Task: estimate the PBEsol result for Sn incorporated on the Ge sublattice (Sn(Ge)) in Y4Ir7Ge6 in Im-3m, no. 229 (16.7% Sn).
Answer: DOS within ~0.4 eV of EF 0.370 states/eV per atom

Task: estimate the optB86b-vdW result for the (111) facet of Ca2Rh in Fm-3m, no. 225 (3.9 Å film) (remark: doubtful: it includes the strain energy of another functional's geometry).
Answer: surface energy per unit area 0.7 J/m2

Task: estimate the r2SCAN result for WRh2Cu in I4/mmm, no. 139.
Answer: a 3.883 Å, cell parameter along the c axis 7.234 Å, density ρ 13.80 g/cm3, mean nearest-neighbor separation 2.653 Å and shortest interatomic distance 2.653 Å

In experiments on Al2O3 (α (sapphire), R-3c), the band gap is 8.8 eV.
Q: What does r2SCAN give for Al2O3 in P21/c?
A: The calculated Eg^dir is 5.188 eV.

Q: What does r2SCAN+rVV10 give for Ga incorporated on the Co sublattice (Ga(Co)) in WMoRu5Co in Amm2, no. 38 (1 in 4)?
A: The DOS within ~0.4 eV of EF is 0.781 states/eV per atom.

Task: estimate the vdW-DF-cx result for Cs3HSe2O8 in C2/m.
Answer: calculated band gap 3.3 eV

Q: What does HSE06 give for a (100) film of CeCoGeH (about 10 Å thick, with La for the outermost Ce)?
A: The DOS within ~0.2 eV of EF is 0.252 states/eV per atom.

Task: estimate the r2SCAN result for the (110) facet of Li2NiIn in F-43m, no. 216 (10.8 Å film).
Answer: surface energy per unit area 1.0 J/m2

Task: estimate the HSE06 result for FeIrCo4 in Pmmm, no. 47 (remark: not the ground state; doubtful: it includes the strain energy of another functional's geometry).
Answer: formation energy from the elements -0.1 eV atom⁻¹

Task: estimate the r2SCAN result for a neutral Bi-on-Sr antisite in SrBi2ZrO6 in R3 (40-atom cell).
Answer: calculated largest spacing between adjacent energy levels near the Fermi level 1.480 eV and calculated HOMO-LUMO gap 0.902 eV

Q: What does r2SCAN give for Ca9In4 in I4/m, no. 87?
A: The mean atomic volume is 33 Å³/atom.

In experiments on TiCu4 (Pnma), the formation enthalpy is -27.65 kJ/mol (calorimetry).
Task: estimate the GAM result for D1a TiCu4 (remark: doubtful: it includes the strain energy of another functional's geometry).
Answer: formation energy from the elements 0.0 eV atom⁻¹

Task: estimate the PBEsol result for ZrTiNbN3 in I4mm, no. 107.
Answer: DOS within ~0.4 eV of EF 0.401 states/eV per atom

Q: What does r2SCAN give for Co2NiPd2Pt5Cu6 in P1, no. 1?
A: The average bond length from Pd to its 12 closest atoms is 2.702 Å.

Q: What does PBEsol give for Ba2Ag3In6 in P-62m, no. 189?
A: The lowest zone-center optical phonon frequency (negative if imaginary) is 46.78 1/cm.

Q: What does optB88-vdW give for the (11-20) surface of Sr2PtAl in R3m (6.5 Å film)?
A: The calculated band gap is 0.0 eV.

Q: What does BEEF-vdW give for CoPd2 in Immm?
A: The bulk modulus is 157 GPa.

Task: estimate the WC result for the (001) facet of ScNiP in Pnma, no. 62 (14.0 Å film).
Answer: DOS within ~0.2 eV of EF 0.445 states/eV per atom

Q: What does r2SCAN+rVV10 give for N substituting for O in Na3POS3 in Cmc21 (1 in 4)?
A: The total spin moment ms of the cell is 1 μ_B and the largest single-site spin moment (m_max) is 0.491 μ_B.

Q: What does PET-OMat-S (machine-learned potential) give for a neutral Sn vacancy in WMoSn in I4/mmm (30-atom cell, from the pure elements)?
A: The formation energy E_f is 1.8 eV.

Q: What does PBEsol give for the (11-20) facet of Co4NiAl3 in R3m, no. 160 (3.9 Å film)?
A: The E_vac − EF is 4.3 eV.

Task: estimate the HSE06 result for Cr2AgS4 in C2/m, no. 12 (remark: doubtful: it includes the strain energy of another functional's geometry).
Answer: formation energy from the elements -0.7 eV atom⁻¹

Q: What does HSE06 give for neutral Ir on the Ti site (Ir(Ti)) (next to 5 Ir and 7 Ti) in Ti4Ir3 in P63/m, no. 176 (28-atom cell, Ti-rich) (remark: doubtful: it includes the strain energy of another functional's geometry)?
A: The formation energy E_f is 1.8 eV.

Q: What does r2SCAN+rVV10 give for F substituting for O (4-fold site) in Na2SiTeO6 in R3 (1 in 24)?
A: The total spin moment ms of the cell is 1 μ_B and the largest single-site spin moment (m_max) is 0.180 μ_B.